Experimentally, unstrained MgSiP2 (I-42d) has an electronic permittivity of 7.423 (single crystal, in the basal plane, ellipsometry). chalcopyrite MgSiP2 (under uniaxial strain of +2% in the [110] direction) was studied in r2SCAN+D3(BJ), where its mean electronic relative permittivity equals 7.755 and its long-wavelength refractive index (mean over directions) equals 2.785.
When SiO2 (C2/c) is measured, the refractive index is 1.59 (coesite, at 589 nm, mean index). When SiO2 (phase not stated) is measured, the electronic permittivity is 2.3 (from n squared). coesite (SiO2) [C2/c] was studied in DFT (PBEsol), where its mean electronic relative permittivity equals 2.681 and its long-wavelength refractive index (mean over directions) equals 1.637.
Within r2SCAN meta-GGA, ScZn2SbSO5 [P1] is found to have a mean electronic relative permittivity of 4.963 and a long-wavelength refractive index (mean over directions) of 2.228.
Within r2SCAN+D3(BJ)-ATM, Zr2Ta3Nb3O12 [P1] is found to have a mean electronic relative permittivity of 6.292 and a long-wavelength refractive index (mean over directions) of 2.508.
Within AM05, BaPtTeO6 [P312] is found to have a mean electronic relative permittivity of 4.314, a long-wavelength refractive index (mean over directions) of 2.077 and a birefringence (extraordinary less ordinary index) of -0.376.
Be3CdSe2Te2 [Fmm2] was studied in SG4, where its mean electronic relative permittivity equals 7.539 and its long-wavelength refractive index (mean over directions) equals 2.746.
Within SG4, PdPbF6 [R-3] ((0001) plane strained biaxially by +1%) is found to have a mean electronic relative permittivity of 3.771 and a long-wavelength refractive index (mean over directions) of 1.942.
Si5GeP8 [Cc] was studied in r2SCAN meta-GGA (remark: doubtful), where its mean electronic relative permittivity equals 11.97 and its long-wavelength refractive index (mean over directions) equals 3.460.
Within r2SCAN meta-GGA, CsAt [Pm-3m] is found to have a mean electronic relative permittivity of 3.392, a long-wavelength refractive index (mean over directions) of 1.842 and a birefringence (extraordinary less ordinary index) of 0.000.
Within DFT (PBEsol), MgGaAlSe2Te2 [P1] is found to have a mean electronic relative permittivity of 7.420 and a long-wavelength refractive index (mean over directions) of 2.724.
Mg2BiAsP2 [P1] was studied in DFT (PBEsol) (remark: doubtful), where its mean electronic relative permittivity equals 15.64 and its long-wavelength refractive index (mean over directions) equals 3.955.
Within DFT (PBEsol), CsSnTlCl6 [P312] is found to have a mean electronic relative permittivity of 3.207, a long-wavelength refractive index (mean over directions) of 1.791 and a lowest optical phonon at the zone centre (negative if imaginary) of -27.97 cm⁻¹.
Within DFT (PBEsol), Mg2CdSe3 [Cc] is found to have a mean electronic relative permittivity of 5.491 and a long-wavelength refractive index (mean over directions) of 2.343.
Mg2GaPN4 [Pmn2_1] ((001) plane strained biaxially by +1.6%) was studied in AK13, where its mean electronic relative permittivity equals 4.131 and its long-wavelength refractive index (mean over directions) equals 2.032.
Within DFT (PBEsol), SrMg5As4 [P-3m1] (remark: doubtful) is found to have a mean electronic relative permittivity of 9.951, a mean lattice thermal conductivity at 300 K of 2.404 W/(m K), a lattice thermal conductivity across the c axis at 300 K of 2.342 W/(m K), a lattice thermal conductivity along the c axis at 300 K of 2.528 W/(m K), a mean lattice thermal conductivity at 300 K with a single isotope of each element of 2.420 W/(m K) and a long-wavelength refractive index (mean over directions) of 3.155.
Within DFT (PBEsol), CdSnO3 [P2_1/m] (under uniaxial strain of -2.25% in the [010] direction) (remark: doubtful) is found to have a mean electronic relative permittivity of 4.583 and a long-wavelength refractive index (mean over directions) of 2.141.